DFT results

[DFT (PBEsol)] GaLa2Ni (space group P4/mmm): V/N = 23.3 A^3/atom
[HSE06 hybrid DFT] Mg4Se2SnTe3 (space group R3m), under biaxial strain of -1% in the (0001) plane: computed E_g^dir = 1.616 eV
[DFT-LDA] O2ScTa (space group R3m): density of states within about 0.2 eV of the Fermi energy = 0.320 states/eV per atom, average electron speed at the Fermi level = 3.304 10⁵ m/s
[PET-MAD-S 1.6 (machine-learned potential)] Al2LaMg6 (space group P4/mmm): compression modulus = 49 GPa
[DFT-LDA] AuPdTi6 (space group Pm-3): V/N = 15.4 A^3/atom
[DFT (PBEsol)] BaRhGe3 (space group I4mm): c-axis resistivity–mean free path product = 16.50 10⁻¹⁶ Ω m²
[HSE06 hybrid DFT] HfNbSe8Zr2 (space group C2/m), under biaxial strain of -1% in the (100) plane: density of states within about 0.4 eV of the Fermi energy = 0.289 states/eV per atom
[DFT (PBEsol)] AuCu2Hg5 (space group I4/mmm): compression modulus = 95 GPa
[r2SCAN meta-GGA] In6PAs4Sb (space group Pmm2): Debye temperature from elastic constants = 243.9 K
[DFT (PBEsol)] KNa2RbS2 (space group P4mm): V/N = 26.3 A^3/atom
[HSE03] InLaPt4 (space group F-43m): computed band gap = 0.00 eV
[DFT (PBEsol)] Hf3Rh2Ti (space group P4mm), under biaxial strain of -1.5% in the (001) plane: density of states within about 0.2 eV of the Fermi energy = 0.646 states/eV per atom, strain energy = 5.279 meV per atom, average in-plane stress (σ_xx + σ_yy)/2 (tensile > 0) = -3.154 GPa
[DFT-LDA] In2Ga2SSe3 (space group R3m): heat of formation = -0.53 eV/atom
[DFT (PBEsol)] L10 CoPt (space group P4/mmm): total magnetic moment per atom = 1.11 μB/atom; vs experiment: net moment 1.2 μB/atom
[MACE-MPA-0 (machine-learned potential)] Cu3Sc2Zr (space group P4/mmm): G_Hill = 40.27 GPa, Young's modulus (Voigt–Reuss–Hill average) = 104.8 GPa, C11 = 126.3 GPa, C12 = 64.46 GPa, C13 = 69.59 GPa, C33 = 135.8 GPa
[PBEsol+DMFT] HfTi2AlC4 (space group Pmmm), on the lattice of HfZr2AlC4: largest persistent d-electron local moment in the paramagnet = 0.041 μ_B, largest instantaneous d-shell moment m_inst = 1.461 μ_B, effective mass enhancement = 1.022
[r2SCAN meta-GGA] orthorhombic nickel monosilicide (space group Pnma): density of states within about 0.4 eV of the Fermi energy = 0.264 states/eV per atom
[PBEsol+D3] AuSbSr2 (space group Fm-3m): computed E_g^dir = 0.638 eV
[r2SCAN meta-GGA] cobalt monoboride (space group Pnma), under biaxial strain of +1.5% in the (010) plane: unit cell dimension a = 5.190 Å, unit-cell parameter b = 3.004 Å, unit-cell parameter c = 3.940 Å, density = 7.541 g/cm^3, mean nearest-neighbor separation = 1.957 Å, smallest first-neighbour distance of boron = 1.823 Å; vs experiment: CoB (Pnma): a = 5.25, b = 3.042, c = 3.956 Å (powder X-ray diffraction, on the paper's own axes); unstrained CoB (Pnma): density 7.25 g/cm³ (291 K)
[DFT (PBEsol)] AgCdTiZn (space group P4mm) (remark: without LO-TO splitting): maximum zone-center phonon frequency (no LO-TO splitting) = 228 cm^-1
[rev-vdW-DF2] AgAuRhSc (space group Pmmm) (remark: doubtful: it includes the strain energy of another functional's geometry): heat of formation = -0.59 eV/atom
[WC] BeMgSe3Zn (space group P3m1): computed E_g^dir = 1.962 eV
[MACE-MPA-0 (machine-learned potential)] AlNb4O16Sb3 (space group P1): lowest zone-centre optic mode frequency (negative when imaginary) = 44.97 cm^-1
[DFT (PBEsol)] Bi2CsRbSr2 (space group P4mm): compression modulus = 15 GPa